DFT results

hcp lutetium was studied in LDA, where its density of states within about 0.2 eV of the Fermi energy equals 1.577 states/eV per atom and its mean Fermi speed equals 3.297 10⁵ m/s. Within LDA (VWN), A15 V3Sb (remark: doubtful) is found to have a density of states within about 0.2 eV of the Fermi energy of 0.578 states/eV per atom. Within PBEsol, α-NiS (space group P63/mmc) is found to have a density of states within about 0.2 eV of the Fermi energy of 0.623 states/eV per atom, a direction-averaged Drude plasma frequency of 4.647 eV, a basal-plane Drude plasma energy ħω_p of 3.978 eV, an intraband plasma frequency ωp (E ∥ c) of 5.756 eV, a (ρλ)_avg over directions of 10.57 10⁻¹⁶ Ω m² and a basal-plane resistivity scaling figure of merit (ρ0λ) of 14.53 10⁻¹⁶ Ω m². Within r²SCAN, hexagonal diamond tin (space group P63/mmc) (remark: doubtful) is found to have a density of states within about 0.2 eV of the Fermi energy of 0.024 states/eV per atom. WSiN2 (space group P3m1) (on the lattice of WAlN2) was studied in r²SCAN, where its density of states within about 0.2 eV of the Fermi energy equals 0.097 states/eV per atom. WMoCSi (space group P3m1) was studied in WC, where its density of states within about 0.2 eV of the Fermi energy equals 0.346 states/eV per atom and its mean Fermi speed equals 4.384 10⁵ m/s. Within r²SCAN, WC-type molybdenum phosphide is found to have a density of states within about 0.2 eV of the Fermi energy of 0.372 states/eV per atom and a mean Fermi speed of 6.395 10⁵ m/s. Within LDA, zirconium hafnium nitride (ZrHfN2) (space group P-6m2) is found to have a density of states within about 0.2 eV of the Fermi energy of 0.251 states/eV per atom. the Zr-Cu-Zn compound ZrCu2Zn (space group Fm-3m) was studied in r2SCAN+rVV10, where its density of states within about 0.2 eV of the Fermi energy equals 0.307 states/eV per atom and its mean Fermi speed equals 5.950 10⁵ m/s. Within PBE, zirconium tungsten nitride (ZrWN) (space group P4/nmm) is found to have a density of states within about 0.2 eV of the Fermi energy of 0.916 states/eV per atom. Within PW91, NaTl-type LiCd (space group Fd-3m) is found to have a density of states within about 0.2 eV of the Fermi energy of 0.340 states/eV per atom and a mean Fermi speed of 10.06 10⁵ m/s. zirconium hafnium niobium nitride (ZrHfNb2N4) (space group P-6m2) was studied in rev-vdW-DF2, where its density of states within about 0.2 eV of the Fermi energy equals 0.361 states/eV per atom. rock-salt LaS (space group Fm-3m) (+1% biaxial strain in the (001) plane) was studied in PBEsol, where its density of states within about 0.2 eV of the Fermi energy equals 0.572 states/eV per atom, its mean Fermi speed equals 6.914 10⁵ m/s, its direction-averaged Drude plasma frequency equals 5.773 eV, its basal-plane Drude plasma energy ħω_p equals 5.723 eV, its intraband plasma frequency ωp (E ∥ c) equals 5.872 eV and its (ρλ)_avg over directions equals 11.07 10⁻¹⁶ Ω m². Within optB88-vdW, RuO2 (space group P42/mnm) (at 1.5 GPa) is found to have a density of states within about 0.2 eV of the Fermi energy of 0.554 states/eV per atom. tantalum niobium nitride (TaNbN2) (space group P-6m2) was studied in PBEsol (remark: doubtful), where its density of states within about 0.2 eV of the Fermi energy equals 0.074 states/eV per atom. Within PBEsol, the Au-Ag-Cd compound AuAg2Cd (space group P-3m1) is found to have a density of states within about 0.2 eV of the Fermi energy of 0.281 states/eV per atom, a mean Fermi speed of 11.37 10⁵ m/s, a modulus of rigidity (Hill average) of 28.85 GPa, an aggregate Young's modulus Y (VRH) of 80.04 GPa, a second-order elastic constant C11 of 156.4 GPa and a second-order elastic constant C12 of 109.2 GPa. the Rh-Pt-Ag-Al compound RhPtAgAl3 (space group P4mm) (on the lattice of RhPtNiAl3) was studied in PBE, where its density of states within about 0.2 eV of the Fermi energy equals 0.361 states/eV per atom. Within PBE, GaAl2PSb2 (space group P3m1) (on the lattice of GaAl2PAs2) is found to have a density of states within about 0.2 eV of the Fermi energy of 0.055 states/eV per atom. Within r²SCAN, MAX-phase Ti2CGe (+3% biaxial strain in the (0001) plane, other dimensions held) is found to have a density of states within about 0.2 eV of the Fermi energy of 0.419 states/eV per atom, a total energy per atom referenced to zero strain of 27.68 meV/atom and an avg. in-plane stress (+ = tension) of 10.42 GPa. Within PBEsol, the Li-Mg compound LiMg (space group P-6m2) (on the lattice of LiPt) is found to have a density of states within about 0.2 eV of the Fermi energy of 0.422 states/eV per atom and a mean Fermi speed of 7.454 10⁵ m/s. NbRuPtIr (space group P4mm) was studied in r²SCAN, where its density of states within about 0.2 eV of the Fermi energy equals 0.663 states/eV per atom and its mean Fermi speed equals 4.357 10⁵ m/s. hafnium germanide (Hf2Ge) (space group I4/mcm) (+2.4% biaxial strain in the (001) plane) was studied in PBE (remark: doubtful: the k-mesh, or the interpolation on it, may be too coarse), where its density of states within about 0.2 eV of the Fermi energy equals 0.305 states/eV per atom. When PdTe2 (P-3m1) at ambient pressure is measured, the plasma energy is 4.5 eV (in the basal plane, 10 K, infrared reflectivity). When PdTe2 (P-3m1) is measured, the plasma energy is 4.5 eV (roughly, in the basal plane, at a low temperature, from the optical conductivity's spectral weight, on a single crystal). merenskyite (palladium ditelluride) (at 3 GPa) was studied in r²SCAN, where its density of states within about 0.2 eV of the Fermi energy equals 0.465 states/eV per atom, its mean Fermi speed equals 6.996 10⁵ m/s, its direction-averaged Drude plasma frequency equals 5.926 eV, its basal-plane Drude plasma energy ħω_p equals 6.095 eV, its intraband plasma frequency ωp (E ∥ c) equals 5.572 eV and its (ρλ)_avg over directions equals 12.50 10⁻¹⁶ Ω m². the Hf-Au compound Hf2Au (space group I4/mmm) was studied in RPBE, where its density of states within about 0.2 eV of the Fermi energy equals 0.357 states/eV per atom and its mean Fermi speed equals 4.873 10⁵ m/s.